DFT results

PET-MAD-S 1.6 (machine-learned potential) run on lead telluride, atomically thin sheet (remark: without LO-TO splitting) finished: highest phonon wavenumber at q = 0 (without LO–TO splitting) = 135 1/cm
MACE-MPA-0 (machine-learned potential) run on CaOsS3 (calcium osmium sulfide) (I4/mcm) (remark: without LO-TO splitting) finished: highest phonon wavenumber at q = 0 (without LO–TO splitting) = 439 1/cm
MACE-MPA-0 (machine-learned potential) run on MoNi3Ge2Si2 (Pm) (remark: without LO-TO splitting) finished: highest phonon wavenumber at q = 0 (without LO–TO splitting) = 356 1/cm
vdW-DF-C09 run on magnesium germanium nitride (R-3m), +2% equibiaxial strain in (0001), other strain components zero (remark: without LO-TO splitting) finished: highest phonon wavenumber at q = 0 (without LO–TO splitting) = 627 1/cm
SevenNet-l3i5 (machine-learned potential) run on HfTiTa2N4 (hafnium titanium tantalum nitride) (P2/m) (remark: without LO-TO splitting) finished: highest phonon wavenumber at q = 0 (without LO–TO splitting) = 536 1/cm
DFT-PBE run on tin disulfide (I-42d), (001) in-plane biaxial strain of -1.2% (remark: without LO-TO splitting) finished: highest phonon wavenumber at q = 0 (without LO–TO splitting) = 337 1/cm [measured: unstrained SnS2 (P-3m1): highest zone-centre phonon 339 cm⁻¹ (single crystal, room-temperature far-infrared reflectivity)]
DFT-PBE run on wurtzite InSb (P63mc) (remark: without LO-TO splitting) finished: highest phonon wavenumber at q = 0 (without LO–TO splitting) = 167 1/cm [measured: InSb (zincblende, F-43m): highest zone-centre phonon 179.6 cm⁻¹ (300 K, polarized micro-Raman)]
PET-OMAD-S (machine-learned potential) run on MgScSe2I (I-4m2) (remark: without LO-TO splitting) finished: highest phonon wavenumber at q = 0 (without LO–TO splitting) = 302 1/cm